{"formula": "SnBiSbTe4", "sg": "P2_1/m", "case": "freestanding sheet, N = 2 layers", "xc": "rev-vdW-DF2", "calculated minimum direct band gap [eV]": 0.423}
{"formula": "HInO2 (100) surface", "sg": "Pmn2_1", "case": "13.3 Å thick", "xc": "PBE+D3", "calculated minimum direct band gap [eV]": 1.544, "experimental value": "HInO2 (Pmn21): optical gap = 3.7 eV (at an unstated temperature, by diffuse reflectance, on a powder)"}
{"formula": "3R-WS2", "sg": "R3m", "xc": "GGA-PBE", "calculated minimum direct band gap [eV]": 1.928, "experimental value": "smallest direct gap = 2.06 eV (3R, 77 K, A exciton transition energy, exciton binding not added)"}
{"formula": "4H-SnS2", "sg": "P63mc", "xc": "PBE0@PBE", "calculated minimum direct band gap [eV]": 2.919, "experimental value": "SnS2 (P-3m1): smallest direct gap = 2.88 eV (optical measurement)"}
{"formula": "portlandite (CaH2O2)", "case": "freestanding sheet, N = 2 layers", "xc": "HSE06@PBE", "calculated minimum direct band gap [eV]": 5.373}
{"formula": "In4Se3S", "sg": "Cm", "case": "freestanding sheet, N = 2 layers", "xc": "HSE06@PBE", "calculated minimum direct band gap [eV]": 1.780}
{"formula": "Ga3AsSb2 (100) surface", "sg": "I-4m2", "case": "4.2 Å thick", "xc": "rSCAN", "calculated minimum direct band gap [eV]": 0.971}
{"formula": "SiSn (0001) surface", "sg": "R-3m", "case": "13.7 Å layer with hydrogen surface passivation", "xc": "GGA-PBEsol", "calculated minimum direct band gap [eV]": 0.580}
{"formula": "TiSiC2", "sg": "P63mc", "case": "(11-20) surface, 4.8 Å film", "xc": "PW91", "remark": "doubtful: the gap is so narrow that the bands may be crossed or inverted", "calculated minimum direct band gap [eV]": 0.133}
{"formula": "Cd2ZnSSe2 (100) surface", "sg": "I-4m2", "case": "4.2 Å thick", "xc": "r²SCAN", "calculated minimum direct band gap [eV]": 2.367}
{"formula": "Hf3SnSe2S6", "sg": "C2/m", "case": "freestanding sheet, N = 2 layers", "xc": "r2SCAN+D3(BJ)", "calculated minimum direct band gap [eV]": 0.258}
{"formula": "GeSb2Se2Te2", "sg": "R3m", "case": "freestanding sheet, 1-layer slab", "xc": "HSE", "calculated minimum direct band gap [eV]": 0.802}
{"formula": "rutile germanium(IV) oxide (101) surface", "case": "7.3 Å thick", "xc": "HSE06@PBE", "calculated minimum direct band gap [eV]": 4.057, "experimental value": "bulk GeO2 (rutile, P42/mnm): band gap = 4.68 eV (10 K, optical absorption)"}
{"formula": "LiBiSeTe (100) surface", "sg": "Pmn2_1", "case": "6.7 Å thick", "xc": "DFT-LDA", "calculated minimum direct band gap [eV]": 0.728}
{"formula": "trisilicon tetranitride", "case": "thin (0001)-oriented layer, ~7 Å thick, outermost N replaced by Sb", "xc": "GGA-PBEsol", "calculated minimum direct band gap [eV]": 1.521}
{"formula": "yttrium scandium nitride YScN2", "sg": "P4/mmm", "case": "(110) surface, 16.6 Å thick", "xc": "GGA-PBE", "remark": "doubtful: the gap is so narrow that the bands may be crossed or inverted", "calculated minimum direct band gap [eV]": 0.072}
{"formula": "wurtzite aluminium nitride (11-20) surface", "sg": "P6_3mc", "case": "7.8 Å thick", "xc": "HSE06@PBE", "calculated minimum direct band gap [eV]": 3.945, "experimental value": "bulk AlN (P63mc): band gap = 6.0 eV (direct)"}
{"formula": "indium(II) telluride", "sg": "P-6m2", "case": "freestanding sheet, N = 3 layers", "xc": "r2SCAN+D3(BJ)", "calculated minimum direct band gap [eV]": 1.252, "experimental value": "InTe (P63/mmc): band gap = 1.8 eV (film, 2 layers, scanning tunnelling spectroscopy)"}
{"formula": "Sb2SSeTe (010) surface", "sg": "P2_1/m", "case": "4.1 Å thick", "xc": "HSEsol", "calculated minimum direct band gap [eV]": 2.436}
{"formula": "zinc telluride (110) surface", "sg": "F-43m", "case": "6.6 Å thick", "xc": "HSE06@PBE", "calculated minimum direct band gap [eV]": 2.557, "experimental value": "bulk ZnTe (F-43m): band gap = 2.28 eV (298 K)"}
{"formula": "SiC", "sg": "C2/m", "case": "(100) surface, 14.9 Å film", "xc": "HSE", "calculated minimum direct band gap [eV]": 1.681, "experimental value": "bulk SiC (cubic, F-43m): smallest direct gap = 6.0 eV (300 K)"}
{"formula": "beta-antimony dioxide", "xc": "PBE+D3(BJ)", "calculated minimum direct band gap [eV]": 2.376, "experimental value": "SbO2 (Pna21): band gap = 3.26 eV (powder, UV-vis absorption at room temperature)"}
{"formula": "jervisite (NaScSi2O6)", "case": "(001) surface, 7.7 Å thick", "xc": "DFT-LDA", "calculated minimum direct band gap [eV]": 1.661}
{"formula": "In5GaTe3Se3", "sg": "Cm", "case": "freestanding sheet, N = 2 layers", "xc": "PBE0@PBE", "calculated minimum direct band gap [eV]": 2.242}
{"formula": "magnesium cadmium zinc sulfide MgCdZn2S4", "sg": "P3m1", "xc": "GGA-PBEsol", "calculated minimum direct band gap [eV]": 1.600}
{"formula": "SnGeO4", "sg": "P-421m", "case": "(001) surface, 18.3 Å film", "xc": "GGA-PBEsol", "remark": "doubtful: the gap is so narrow that the bands may be crossed or inverted", "calculated minimum direct band gap [eV]": 0.134}
{"formula": "orthorhombic thallium monofluoride", "sg": "Pbcm", "case": "freestanding sheet, N = 2 layers", "xc": "HSE06@PBE", "calculated minimum direct band gap [eV]": 4.224}
{"formula": "Zr2N2ClBr", "sg": "R3m", "case": "freestanding sheet, 1-layer slab", "xc": "r²SCAN", "calculated minimum direct band gap [eV]": 2.415}
{"formula": "w-BN", "sg": "P63mc", "case": "(11-20) surface, 11.5 Å film", "xc": "r²SCAN", "calculated minimum direct band gap [eV]": 4.891, "experimental value": "BN (hexagonal (h-BN), P63/mmc): smallest direct gap = 6.4 eV (film, 300 K, photocurrent spectroscopy)"}
{"formula": "CdHgSTe (11-20) surface", "sg": "P3m1", "case": "8.9 Å thick", "xc": "GGA-PBEsol", "calculated minimum direct band gap [eV]": 1.039}
{"formula": "niobium monophosphide (110) surface", "sg": "I4_1md", "case": "12.9 Å thick", "xc": "r²SCAN", "remark": "doubtful: the gap is so narrow that the bands may be crossed or inverted", "calculated minimum direct band gap [eV]": 0.047}
{"formula": "SiO2", "sg": "I-4", "xc": "PBE0@PBE", "calculated minimum direct band gap [eV]": 8.213, "experimental value": "SiO2 (P42/mnm): optical gap = 8.75 eV (single crystal, 290 K, optical absorption threshold)"}